spinel magnesium orthogermanate, at 5 GPa | r2SCAN+D3(BJ) | volume 9.7 Å³/atom; vs measured: Mg2GeO4 (Fd-3m) at ambient pressure: volume = 10.01 Å³/atom (diffraction)
ordered TiCl<sub>1.5</sub>Br<sub>1.5</sub> [#38], +3% biaxial strain in the (010) plane | rev-vdW-DF2 | energy relative to the unstrained cell 6.017 meV/atom | mean in-plane stress, positive in tension 1.449 GPa
ordered Si<sub>0.5</sub>Ge<sub>0.5</sub>S<sub>2</sub> [#82] | r²SCAN | hole mass (harmonic mean over directions) 1.213 m_e
Fe<sub>2</sub>Co<sub>7</sub>Pt<sub>3</sub> [#8], -3% biaxial strain in the (001) plane, other dimensions held | PBEsol | density of states within about 0.4 eV of the Fermi level 1.083 states/eV per atom | spin polarisation near the Fermi level -32.21 % | largest spin moment on one atom 2.583 μB | energy relative to the unstrained cell 40.62 meV/atom | mean in-plane stress, positive in tension -19.87 GPa
ZrPtS<sub>4</sub> [#12] | rVV10 | mean electron mass 0.80 m_e
Si<sub>6</sub>CSn<sub>4</sub>Ge [#1], -1.5% biaxial strain in the (010) plane, other dimensions held | r²SCAN | energy relative to the unstrained cell 6.226 meV/atom | mean in-plane stress, positive in tension -3.075 GPa
Ca2SnSiP4 [I-4] | HSE06 | volume 24.1 Å³/atom
gamma-TiCu [#129], +2.25% shear strain between [001] and [100] | HSE06 | density of states within about 0.2 eV of the Fermi level 0.434 states/eV per atom | mean Fermi velocity 4.731 10⁵ m/s | energy relative to the unstrained cell 1.928 meV/atom | shear stress 1.830 GPa
GeBi2Sb2Te7 [P-3m1], -2.25% uniaxial strain along [11-20] | LDA | energy relative to the unstrained cell 3.111 meV/atom | uniaxial stress, positive in tension -1.441 GPa
TlAlPAs [I41md] | PBEsol+D3 | calculated band gap 0.00 eV
carbon disulphide [#167] | rev-vdW-DF2 | hole mass (harmonic mean over directions) 1.930 m_e
HfZr2Pt4Ge2Si2 [Immm] | PET-OMat-S (machine-learned potential) | shear modulus (Hill average) 69.19 GPa | Young's modulus (Hill average) 183.4 GPa | Poisson's ratio (Hill average) 0.325 | longitudinal speed of sound in a polycrystal 4.711 km/s | transverse speed of sound in a polycrystal 2.397 km/s | elastic Debye temperature 312.1 K
ordered RbMg<sub>0.5</sub>Zn<sub>0.5</sub>F<sub>3</sub> [#225] | PET-MAD-S 1.6 (machine-learned potential) | volume 13.6 Å³/atom
cubic sodium tetraselenoantimonate, at 6 GPa | GW (G0W0@PBE) | calculated smallest direct gap 1.703 eV
Ca2V2Ni11Pd [I4/mmm] | BEEF-vdW | density of states within about 0.4 eV of the Fermi level 0.914 states/eV per atom
CrMoAs2 [Pmc21], at 4 GPa | HSE06 | density of states within about 0.2 eV of the Fermi level 0.385 states/eV per atom